{"compound": "WC-type niobium(III) nitride", "system": "-1.2% biaxial strain parallel to (10-10)", "method": "PET-OMat-S (machine-learned potential)", "remark": "without LO-TO splitting", "ω_max(Γ) [cm-1]": 557}
{"compound": "titanium(III) nitride (TiN)", "space_group": "Fm-3m", "system": "with the lattice vectors of HfN", "method": "SevenNet-0 (machine-learned potential)", "remark": "without LO-TO splitting", "ω_max(Γ) [cm-1]": 200}
{"compound": "CsSr2AsI2", "space_group": "P-6m2", "method": "PBEsol", "remark": "without LO-TO splitting", "ω_max(Γ) [cm-1]": 167}
{"compound": "GaBP2", "space_group": "P3m1", "method": "MACE-MPA-0 (machine-learned potential)", "remark": "without LO-TO splitting", "ω_max(Γ) [cm-1]": 517}
{"compound": "Ti2N2O", "space_group": "Cmc2_1", "method": "MACE-MPA-0 (machine-learned potential)", "remark": "without LO-TO splitting", "ω_max(Γ) [cm-1]": 743}
{"compound": "B3As2Sb", "space_group": "P3m1", "method": "PBEsol", "remark": "without LO-TO splitting", "ω_max(Γ) [cm-1]": 694}
{"compound": "columbium carbide (NbC)", "space_group": "P-6m2", "system": "with the lattice vectors of NbN", "method": "PET-MAD-S 1.6 (machine-learned potential)", "remark": "without LO-TO splitting", "ω_max(Γ) [cm-1]": 499, "measured": "unstrained NbC (Fm-3m): zone-centre TO phonon = 567 cm⁻¹ (zone-centre optical mode, TO and LO not distinguished)"}
{"compound": "wurtzite-derived beta-copper(I) gallium oxide", "system": "-0.5% biaxial strain parallel to (100)", "method": "PET-OMat-S (machine-learned potential)", "remark": "without LO-TO splitting", "ω_max(Γ) [cm-1]": 657, "measured": "unstrained CuGaO2 (rhombohedral delafossite, R-3m): highest zone-centre phonon = 729 cm⁻¹ (Raman spectroscopy)"}